[HSE06] NiFe₂NbTi₂As₃ (#119): calculated band gap = 1.34 eV
[HSE06] TlPb2Br5 (I4/mcm): calculated band gap = 3.72 eV
[r²SCAN] Al₂NiDy₂Ca₄O₁₁ (#12), no spin (remark: 4f levels left out): calculated band gap = 2.15 eV
[G0W0 with spin-orbit coupling] ZnB2S4 (I-4): calculated band gap = 4.12 eV
[r²SCAN] Ti₂LiO₄ (#44): calculated band gap = 0.00 eV
[HSE06] SiPF₇ (#198): calculated band gap = 7.69 eV
[r2SCANh] PtNiS₂ (#53): calculated band gap = 1.21 eV
[r²SCAN] B₂AsP (#31): calculated band gap = 1.27 eV
[DD-r2SCANH] pretulite (ScPO₄): calculated band gap = 8.26 eV; vs measured: band gap 7.2 eV
[GW (G0W0 from r2SCAN)] Nd2Sn2O7 (Fd-3m) (remark: 4f levels left out): calculated band gap = 4.99 eV; vs measured: band gap 3.5 eV (pyrochlore)
[HSE06] SnZnCu₂SeS₃ (#1): calculated band gap = 1.29 eV
[an optimally tuned hybrid with spin-orbit coupling] ordered PdI₁.₅Br₀.₅ (#4): calculated band gap = 2.22 eV